First-principles data

At the HSE06+D3(BJ) level, C12H14Ru [P212121] shows a computed band gap of 4.21 eV. According to PBEsol+SOC, Mg2Pt9Ru [P4/mmm] has a density of states within about 0.4 eV of the Fermi level of 0.950 states/eV per atom. According to r2SCAN+D3(BJ), C6H6O7 [P212121] (at 1 GPa) has a lattice constant a of 6.143 Å, a lattice constant b of 8.237 Å, a lattice constant c of 13.18 Å, a density of 1.893 g/cm³, a mean distance to the nearest neighbour of 1.129 Å and a shortest distance from O to its first shell of neighbours of 0.986 Å. In experiments on C6H6O7 (P212121), a = 6.266, b = 8.659, c = 13.504 Å (292 K, diffraction, on the paper's own axes). At the PBEsol+SOC level, MnAu9Co2 [P4/mmm] shows a computed band gap of 0.00 eV. According to SevenNet-0+D3(BJ) (machine-learned potential), NaCuIn2Se4 [Aem2] has a formation energy of -0.53 eV/atom. At the DFT-PBEsol level, FePdS2 [P-6m2] (-2% uniaxial strain along [0001]) shows a density of states within about 0.2 eV of the Fermi level of 0.857 states/eV per atom, a mean Fermi velocity of 2.489 10⁵ m/s, an orbital moment of the most magnetic element of 0.044 μB and an energy relative to the unstrained cell of 6.482 meV/atom. According to DFT-r2SCAN, ScPd5Sb [P4/mmm] has a computed band gap of 0.00 eV. At the DFT-PBEsol level, RbAgSiBr6 [P312] shows a computed smallest direct gap of 1.488 eV. According to DFT-PBEsol, ordered Zr0.5Ti0.5Si0.75Ge0.25Te [Fmm2] has a volume of 19.8 Å³/atom. At the HSE12s level, TbPtC2 [Amm2] (+2% uniaxial strain along [100]) shows a computed band gap of 0.00 eV. At the DFT-HSE06 level, Cd5Be3S7Te [Cm] (-1% uniaxial strain along [010]) shows a computed smallest direct gap of 2.302 eV, an energy relative to the unstrained cell of 0.559 meV/atom and a uniaxial stress, positive in tension of -0.728 GPa. At the DFT-PBEsol level, Hf4GaO8 [F-43m] shows a density of states within about 0.4 eV of the Fermi level of 0.226 states/eV per atom. At the SevenNet-l3i5 (machine-learned potential) level, LaGa2Sb [P4/mmm] shows an elastic constant C44 of 24.17 GPa, a Poisson's ratio (Hill average) of 0.340, a longitudinal speed of sound in a polycrystal of 3.451 km/s, a transverse speed of sound in a polycrystal of 1.699 km/s and an elastic Debye temperature of 195.1 K. According to DFT-r2SCAN, Ta3AgAu2Zn6 [Cmmm] has an elastic Debye temperature of 277.2 K. According to DFT-HSE06, pyrochlore Lu2Pt2O7 (-3.6% biaxial strain in the (111) plane, other dimensions held) has an onset of strong absorption (10 per μm) of 4.681 eV, a reflectance at 589 nm of 17.38 %, a refractive index at 589 nm of 2.430, an extinction coefficient at 589 nm of 0.000, a refractive index at 193 nm of 2.274 and an extinction coefficient at 193 nm of 1.454. According to BEEF-vdW, ordered InZrSe1.5S1.5 [Pm] has a volume of 27.3 Å³/atom. According to DFT-HSE06, RbNaPo [P4/nmm] has a density of 4.356 g/cm³, a mean distance to the nearest neighbour of 3.424 Å, a lattice constant a of 5.298 Å, a lattice constant c of 8.622 Å and a mean distance from the Rb site to its 9 nearest neighbours of 3.925 Å. According to DFT-HSE06, scheelite lutetium niobate [I41/a] (+1.6% biaxial strain in the (001) plane) has a volume of 12.3 Å³/atom. According to DFT-PBEsol, Sr2ScRuO6 [P4/mmm] (P4/mmm order with 67% unlike pairs) has a density of states within about 0.4 eV of the Fermi level of 0.540 states/eV per atom and an energy relative to the Fm-3m order of 51.36 meV/atom. According to DFT-PBEsol, AuAgSn4 [Imma] (remark: doubtful: it relaxed to a cell whose proportions differ from the given one's by over 8%) has a volume of 24.8 Å³/atom. According to r2SCAN+D3(BJ), ZrMo2S8 [P-3m1] has a formation energy of -0.67 eV/atom. At the AM05 level, lead dioxide (PbO2) [Pnma] (+1.5% biaxial strain in the (010) plane) (remark: doubtful: the average over energy may be far from the value at the Fermi level itself, and can even change the other way) shows a density of states within about 0.4 eV of the Fermi level of 0.572 states/eV per atom. At the PBEsol+DMFT level, VSnS4 [I-4] shows a largest lasting moment of a d shell in the paramagnet of 0.644 μB, a largest instantaneous moment of a d shell of 1.818 μB and a mass enhancement of the quasiparticles of 1.767. According to DFT (LDA), antimony selenobromide (SbSeBr) [P63mc] has a computed smallest direct gap of 0.766 eV.